Computed values

When Cu3Au-type Pt₃Sn is calculated with HSE12s, the theoretical bandgap energy is 0.00 eV. We ran HSE06 hybrid DFT on In₃Al₂P₃Sb₂ (Imm2) and found that its theoretical bandgap energy is 1.16 eV. When B2 VRu (Pm-3m) is calculated with BEEF-vdW, the theoretical bandgap energy is 0.00 eV. In the lab, it shows a band gap of 0 eV (CsCl type, a metal, no gap). When LiScO₂ (R3̄m) is calculated with PBEsol+U, the theoretical bandgap energy is 3.79 eV. We ran M06-SX on Cd₆MgZnS₆Se₂ (Fmm2) (+2.4% biaxial strain in the (010) plane) and found that its theoretical bandgap energy is 1.96 eV. We ran DFT-LDA on Y6MoO12 (R-3) and found that its theoretical bandgap energy is 2.48 eV. When TiTaFeIr (F4̄3m) is calculated with PBEsol+DMFT, the theoretical bandgap energy is 0.00 eV. When Nb4Al3 (I4/mmm) is calculated with r2SCAN meta-GGA, the theoretical bandgap energy is 0.00 eV. We ran HSE06 hybrid DFT on MnV₂S₂Se₂ (C2/m) (spins parallel) and found that its theoretical bandgap energy is 0.00 eV. We ran HSE06 hybrid DFT on Cd₂GeSe₄ (Aem2) and found that its theoretical bandgap energy is 0.54 eV. We ran DFT (PBEsol) on Hg₂GeTe₄ (I4̄) (-3% biaxial strain in the (100) plane) and found that its theoretical bandgap energy is 0.00 eV. When unstrained Hg2GeTe4 (I-4) is measured, the band gap is 0.4 eV (polycrystal, Goldsmid-Sharp estimate from the measured Seebeck maximum). We ran HSE06 hybrid DFT on K₃NaCl₈F₄ (I4/mmm) and found that its theoretical bandgap energy is 3.96 eV.